AgPS (space group No. 62) by PBEsol → elastic Debye temperature θ_D 260.2 K
FeAs2O (space group Pmc21) by r²SCAN+D3(BJ) → net magnetic moment μ 0.00 μB per atom
indium(III) sulfide (In2S3) (space group No. 12) by LDA → V/N 25.8 Å^3/atom [experimental value: In2S3 (R-3c): volume 21.83 Å³/atom (diffraction)]
Mo6NiRh (space group No. 200) by HSE06 → heat of formation 0.11 eV/atom
N6Nb2WZr3 (space group No. 156) by vdW-DF2 → V/N 12.0 Å^3/atom
Cd2ZnS2Te (space group P3m1) by PET-OMAD-S (machine-learned potential) → V/N 25.7 Å^3/atom
MoW3 (space group Immm), -1% biaxial strain in the (010) plane by SCAN+rVV10 → electronic DOS in a window of about ±0.2 eV centered on the Fermi energy 0.452 states/eV per atom, mean Fermi speed 7.948 10⁵ m/s, strain energy 6.112 meV atom⁻¹, average of the two in-plane principal stresses (tension taken as positive) -6.089 GPa
Ge2O8TiZr (space group No. 44), on the lattice of Hf2ZrTiO8 by HSE06 → calculated E_gap 2.74 eV
Pt4AgTiCu4 (space group Pmmm), at 10 GPa by EAM (force field) (remark: without LO-TO splitting) → ω_max(Γ) 284 cm^-1
BaGe2Mg2 (space group No. 139) by r2SCAN → ρ 4.446 g/cm³, mean nearest-neighbour distance 2.881 angstrom, unit cell dimension a 4.665 angstrom, lattice parameter c 11.37 angstrom, average of the 5 shortest interatomic distances from the Ge site 2.756 angstrom [experimental value: a = 4.67, c = 11.33 Å (diffraction)]
Al4RuTi (space group No. 65) by HISS+SOC → calculated E_gap 0.00 eV
Cd2K2SnTe4 (space group No. 12) by LDA → V/N 32.5 Å^3/atom
AlLiO6Si2 (space group No. 21) by HSE06 → V/N 13.0 Å^3/atom [experimental value: AlLiO6Si2 (C2/c): volume 9.72 Å³/atom (diffraction)]
Mo4Pt3Cu (space group Cmm2), on the lattice of Mo4Pt3Ag by r2SCAN → electronic DOS in a window of about ±0.2 eV centered on the Fermi energy 0.647 states/eV per atom
Al2AsIn2PSb2 (space group No. 8) by r2SCAN → heat of formation -0.33 eV/atom
AgBr12Ta2 (space group No. 2) by HSE06+D3(BJ) → V/N 28.8 Å^3/atom
CN4NbTa4 (space group No. 156) by HSE06 → electronic DOS in a window of about ±0.2 eV centered on the Fermi energy 0.180 states/eV per atom
Ag4SbSn (space group No. 99) by vdW-DF → calculated E_gap 0.00 eV
Ba3O4Zn (space group No. 167) by r2SCAN → unit cell dimension a 7.904 angstrom, lattice parameter c 16.53 angstrom, ρ 6.030 g/cm³, mean nearest-neighbour distance 2.316 angstrom, average distance from Zn to its 3 nearest neighbors 1.878 angstrom
Al3As2InN2 (space group No. 8) by PBEsol → V/N 16.6 Å^3/atom
Hg8S5Te3 (space group P3m1) by Stillinger-Weber (force field) → Voigt–Reuss–Hill shear modulus 16.78 GPa, modulus of elasticity (Hill average) 45.62 GPa, c11 72.88 GPa, c12 42.92 GPa, c13 42.07 GPa, c33 88.12 GPa
dimanganese phosphide (Mn2P) (space group No. 140) by LDA → V/N 10.2 Å^3/atom [experimental value: Mn2P (P-62m): volume 12.26 Å³/atom (diffraction)]
AuBa2 (space group No. 64) by HSE06 → electronic DOS in a window of about ±0.2 eV centered on the Fermi energy 0.850 states/eV per atom
ordered InP0.5As0.5 (space group No. 12) by r2SCAN → calculated E_g (direct) 0.531 eV
PbZn4Te3Se2 (space group C2/m) by PET-MAD-S 1.6 (machine-learned potential) → softest optical mode frequency at q = 0 (negative if unstable) -80.36 cm^-1
rhombohedral tungsten disulfide by vdW-DF-cx → calculated E_gap 0.95 eV [experimental value: optical gap 2.07 eV (3R)]
GaAl3AsSb3 (space group R3m), -1.5% uniaxial strain along [1-100] by PBEsol → softest optical mode frequency at q = 0 (negative if unstable) 38.31 cm^-1
Ga2S2Se (space group No. 109) by HSE06 → calculated E_g (direct) 3.478 eV
RbKHgP (space group P63mc), on the lattice of RbKNaP by r2SCAN → electronic DOS in a window of about ±0.2 eV centered on the Fermi energy 0.714 states/eV per atom
Cd2S2Te3Zn3 (space group No. 160), at 1.5 GPa by PBEsol (remark: without LO-TO splitting) → ω_max(Γ) 321 cm^-1
HfSbY (space group No. 129) by HSE06 → calculated E_gap 0.00 eV
AlMo (space group No. 8) by r2SCAN → electronic DOS in a window of about ±0.2 eV centered on the Fermi energy 0.650 states/eV per atom, Drude plasma energy ħω_p averaged over directions 2.888 eV, directionally averaged resistivity–mean free path product 15.82 10⁻¹⁶ Ω m²